Simulation summary

According to r²SCAN, the InGaNAs (112̄0) surface (R3m, No. 160) (7.4 Å thick film) has a calculated band gap of 0.26 eV.

According to PW91, CuAu-ordered Al₀.₅In₀.₅As (P4̄m2, No. 115) has a volume of 26.2 Å³/atom.

At the PBEsol level, ZnTa₃Ga (Cmmm, No. 65) shows a density of states within about 0.4 eV of the Fermi level of 0.522 states/eV per atom.

According to PBE, Y substituting for La in tetragonal LaC2 (I4/mmm) (1 in 8) has a substitution energy of 0.09 eV.

At the PBE level, the Pd_Ni defect in NiAl₃ (Cmmm, No. 65) (x_Pd = 25%) shows a density of states within about 0.4 eV of the Fermi level of 0.393 states/eV per atom.

At the LDA level, a film, in (112̄0) orientation, of Ga₂NAs (around 7 Å in thickness, indices relative to the ordered structure's axes) shows an ionization energy of 5.17 eV.

At the PBEsol level, L12 Ni3Pt (Pm-3m) shows a density of 13.22 g/cm³, a mean distance to the nearest neighbour of 2.545 Å, a lattice constant a of 3.599 Å, a mean distance from Ni to its 12 nearest neighbours of 2.545 Å and a mean distance from Pt to its 12 nearest neighbours of 2.545 Å. In the lab, it shows a = 3.67 Å (cP4).

According to PBE, a 2D sheet of ScSbSe₂Te has a lattice constant a of 4.085 Å, a lattice constant b of 7.073 Å, a mean distance to the nearest neighbour of 2.789 Å, a height between the outermost atoms of 6.786 Å and a mean distance from Se to its 3 nearest neighbours of 2.721 Å.

According to HSE06@PBE, the ordered Mg₀.₅Zn₀.₅O (101̄0) surface (R3̄m, No. 166) (4.3 Å thick film) has an ionization energy of 5.53 eV.

At the PBEsol+D3(BJ) level, Sb₂Se₃ (Pnma, No. 62) shows a calculated smallest direct gap of 0.768 eV. In experiments on it, the smallest direct gap is 1.17 eV (orthorhombic, 298 K).

According to HSE06@PBE, the (110) facet of orthorhombic tridymite (SiO₂) (C222₁, No. 20) (4.4 Å thick film) has an ionization energy of 9.74 eV. Measurements on SiO2 (amorphous) find an ionisation energy of 9.4 eV.

According to PBEsol, the Ag_Cd defect (site 2 of 5) in ordered CdS₀.₂Se₀.₈ (Cm, No. 8) (substitution level 1/15) (remark: doubtful) has a net spin moment of the cell of 0.196 μB and a largest spin moment on one atom of 0.024 μB.

According to r²SCAN, ordered WGe₀.₅Si₁.₅ (Amm2, No. 38) has an energy of formation of -0.18 eV/atom.

According to PBE+D3(BJ), PtTe (R3̄m, No. 166) has a lattice constant a of 3.965 Å and a lattice constant c of 19.67 Å. In experiments on it, a = 3.958, c = 19.819 Å (295 K, powder X-ray diffraction).

At the r²SCAN level, a (110) film of ZnSnSb2 (about 9 Å thick) shows an ionization energy of 4.68 eV.

At the PBE level, Y₃InGa₃AlN₈ (Pm, No. 6) shows a volume of 14.5 Å³/atom.

At the PBE+D4 level, the SrI₂ (100) surface (Pnma, No. 62) (18.9 Å thick film) shows an ionization energy of 6.28 eV.

At the r²SCAN level, tetragonal perovskite SrHfO₃ shows an energy of formation of -3.75 eV/atom. In experiments on SrHfO3 (Pnma), the formation enthalpy is -1784 kJ/mol (298 K, Kubaschewski's thermochemical tables).

At the PET-OMAD-S (machine-learned potential) level, the TaTe₄ (110) surface (P4/mcc, No. 124) (13.8 Å thick film) shows a surface energy of 0.23 J/m2.

At the PBE level, the MnP-type PdSn (001) surface (6.3 Å thick film) shows a work function of 4.23 eV.

According to PBEsol, cubic Mn₃Ga (Fm3̄m, No. 225) (remark: not the ground state) has a volume of 11.4 Å³/atom.

At the PBE+D3(BJ) level, a 2D sheet of As₂Se₃ (C2/m, No. 12) (1 monolayer) shows a calculated smallest direct gap of 0.919 eV. When bulk As2Se3 (phase not stated) is measured, the smallest direct gap is 2.2 eV (single crystal, optical absorption and photoconduction).

At the PBE+D3 level, AlGa3PAs3 (Pm) shows a volume of 22.7 Å³/atom.

At the MACE-MPA-0 (machine-learned potential) level, the TaMo₅ (010) surface (Cmmm, No. 65) (20.2 Å thick film) shows a surface energy of 2.93 J/m2.

According to PBE+D3(BJ), BiNbS₂Se₂ (Pm, No. 6) has an energy of formation of -0.62 eV/atom.

At the LDA level, the V_N⁰ defect (next to 3 Al, 2 Sc and 1 Y) in YScAlN₃ (P1, No. 1) (24-atom simulation cell, with respect to the elemental phases) (remark: doubtful: it includes the strain energy of another functional's geometry) shows a defect formation energy of 4.08 eV.

At the HSE06@PBE level, Cs₂PbSnCl₆ (P4/m, No. 83) shows a calculated band gap of 1.98 eV.

At the PBE+D3 level, the (110) surface of Rb2Se3 (Cmc21) (12.5 Å film) shows an ionization energy of 3.61 eV.

At the r²SCAN level, the Sb_Te defect (site 3 of 3) in Ti₄S₂Se₃Te₃ (P3m1, No. 156) (substitution level 1/9) (remark: doubtful: it includes the strain energy of another functional's geometry) shows a substitution energy of 1.38 eV.

At the PBEsol level, ZnCdNi₄O₈ (F4̄3m, No. 216) shows an energy of formation of -0.94 eV/atom.

According to HSE06@PBE, a sheet of PbSnO2 (P4/nmm) (3 layers) (remark: doubtful) has an ionization energy of 3.90 eV.

At the PBEsol level, the (100) surface of HfZrTi2N4 (I4/mmm) (6.6 Å film) shows a density of states within about 0.2 eV of the Fermi level of 0.430 states/eV per atom.